Computed values

## GeO4Ti (Cmmm, No. 65)
SevenNet-0 (machine-learned potential) results
heat of formation: -2.36 eV/atom

## ordered Au2As0.5P2.5 (Cm, No. 8)
r²SCAN results
heat of formation: -0.17 eV/atom

## ordered IrPdGe0.75Si1.25 (Pm, No. 6)
PET-OMat-S (machine-learned potential) results
heat of formation: -0.55 eV/atom

## MnP-type PtGe (Pnma)
r²SCAN results
heat of formation: -0.47 eV/atom
expt.: formation enthalpy -90.79 kJ/mol (direct synthesis calorimetry)

## PtAu (P4/mmm)
PBE results
heat of formation: 0.09 eV/atom

## Br2NbSe2 (C2/m, No. 12)
PET-OMAD-S+D3(BJ) (machine-learned potential) results
heat of formation: -0.90 eV/atom

## vacancy-ordered double perovskite Cl6Cs2Sn (Fm-3m, No. 225)
LDA results
remark: doubtful: it includes the strain energy of another functional's geometry
heat of formation: -1.74 eV/atom

## Co9NbTa2 (P-3m1, No. 164)
PET-OMat-S (machine-learned potential) results
heat of formation: -0.21 eV/atom

## ordered In0.75Al0.25Te0.875S0.125 (Amm2, No. 38)
PBE results
heat of formation: -0.34 eV/atom

## CoFe7Ni6 (P4/mmm, No. 123)
AM05 results
remark: doubtful: it includes the strain energy of another functional's geometry
heat of formation: -0.03 eV/atom

## SSb2SeTe (Pm, No. 6), free-standing 2D crystal, 1L
PBEsol+D3(BJ) results
remark: doubtful: it includes the strain energy of another functional's geometry
heat of formation: -0.12 eV/atom

## AgAuIn2O4 (P-6m2)
PBEsol results
heat of formation: -1.04 eV/atom

## Se4SnTa (P2/m, No. 10), free-standing 2D crystal, 1L
rVV10 results
remark: doubtful: it includes the strain energy of another functional's geometry
heat of formation: -0.37 eV/atom

## hexagonal NiSe (P63/mmc, No. 194)
PBE results
remark: doubtful: it includes the strain energy of another functional's geometry
heat of formation: -0.20 eV/atom
expt.: NiSe (phase not stated): formation enthalpy -74.893 kJ/mol

## BiI3 (P-31m)
PBE+D3(BJ) results
heat of formation: -0.80 eV/atom
expt.: BiI3 (R-3): formation enthalpy -150.7 kJ/mol (298 K)

## Mo2S3Se3W (Cm, No. 8), free-standing 2D crystal, 1L
r²SCAN+D3(BJ) results
heat of formation: -0.78 eV/atom